[r2SCAN] CaLi2GeSe4 [No. 121]: theoretical minimum direct energy gap = 1.57 eV
[HSE06] C12H18Cl2N2O2 [No. 2]: theoretical minimum direct energy gap = 4.03 eV, theoretical energy gap including spin-orbit interaction = 3.97 eV
[r2SCAN] Ra3As2O8 [No. 166]: theoretical minimum direct energy gap = 4.98 eV, theoretical energy gap including spin-orbit interaction = 4.70 eV
[GW (G0W0 from r2SCAN)] BaGe2P2 [No. 105]: theoretical minimum direct energy gap = 1.42 eV, Z_VBM = 0.75, QP renormalization factor Z_CBM = 0.78, theoretical energy gap including spin-orbit interaction = 1.32 eV, theoretical minimum direct band gap with spin-orbit coupling = 1.42 eV
[HSE06] Pu3CaBr8 [No. 166]: theoretical minimum direct energy gap = 0.87 eV
[r2SCAN+rVV10] SnCa2Rb3Cl9 [No. 164]: theoretical minimum direct energy gap = 4.24 eV, theoretical energy gap including spin-orbit interaction = 3.95 eV
[HSE06] C9H17NO6 [No. 4]: theoretical minimum direct energy gap = 6.50 eV, theoretical energy gap including spin-orbit interaction = 6.50 eV
[HSE06] AuPbLiS2 [No. 13]: theoretical minimum direct energy gap = 2.04 eV, theoretical energy gap including spin-orbit interaction = 0.90 eV, theoretical minimum direct band gap with spin-orbit coupling = 1.81 eV
[r2SCAN+rVV10] NpK4S5 [No. 87]: theoretical minimum direct energy gap = 0.74 eV, theoretical energy gap including spin-orbit interaction = 0.60 eV
[HSE06] CsBiZnF6 [P-31c]: theoretical minimum direct energy gap = 6.25 eV, theoretical energy gap including spin-orbit interaction = 5.35 eV, theoretical minimum direct band gap with spin-orbit coupling = 5.48 eV
[r2SCAN+U] Sr5Pu3O12 [Amm2]: theoretical minimum direct energy gap = 0.27 eV, theoretical energy gap including spin-orbit interaction = 0.00 eV
[HSE06] W2TeS3 [P-6m2]: theoretical minimum direct energy gap = 0.69 eV, theoretical energy gap including spin-orbit interaction = 0.24 eV, theoretical minimum direct band gap with spin-orbit coupling = 0.44 eV
[HSE06] C17H13N3OS [No. 11]: theoretical minimum direct energy gap = 2.65 eV, theoretical energy gap including spin-orbit interaction = 2.61 eV
[HSE06] C15H11FO [No. 9]: theoretical minimum direct energy gap = 3.28 eV, theoretical energy gap including spin-orbit interaction = 3.28 eV
[HSE06] K2FeAlB2P4O16(OH)2 [P1]: theoretical minimum direct energy gap = 4.22 eV
[HSE06] V3SrNa2O9 [No. 14]: theoretical minimum direct energy gap = 3.49 eV
[HSE06] TlVO2(TeO3) [Pna21]: theoretical minimum direct energy gap = 3.57 eV, theoretical energy gap including spin-orbit interaction = 3.51 eV, theoretical minimum direct band gap with spin-orbit coupling = 3.54 eV
[r2SCAN+rVV10] ErCeK2Se4 [No. 10] (remark: 4f levels left out): theoretical minimum direct energy gap = 0.85 eV
[HSE06] CuGaTeSe [I212121]: theoretical minimum direct energy gap = 1.23 eV, theoretical energy gap including spin-orbit interaction = 1.05 eV, theoretical minimum direct band gap with spin-orbit coupling = 1.05 eV; vs experiment: CuGaTeSe (I-42d): band gap 1.5 eV (film, optical transmittance and reflectance)
[HSE06] TaLaBa2O6 [No. 148]: theoretical minimum direct energy gap = 5.28 eV, theoretical energy gap including spin-orbit interaction = 5.13 eV, theoretical minimum direct band gap with spin-orbit coupling = 5.27 eV
[HSE06] HfPu2K2Se6 [No. 12]: theoretical minimum direct energy gap = 2.24 eV
[HSE06] Rb4Pb9 [P21/m]: theoretical minimum direct energy gap = 0.60 eV, theoretical energy gap including spin-orbit interaction = 0.69 eV, theoretical minimum direct band gap with spin-orbit coupling = 0.71 eV
[HSE06] C2H6AlCl3Te [No. 57]: theoretical minimum direct energy gap = 5.06 eV, theoretical energy gap including spin-orbit interaction = 4.95 eV, theoretical minimum direct band gap with spin-orbit coupling = 5.05 eV
[HSE06] Hf4GdLa3O14 [No. 166]: theoretical minimum direct energy gap = 5.69 eV, theoretical energy gap including spin-orbit interaction = 5.54 eV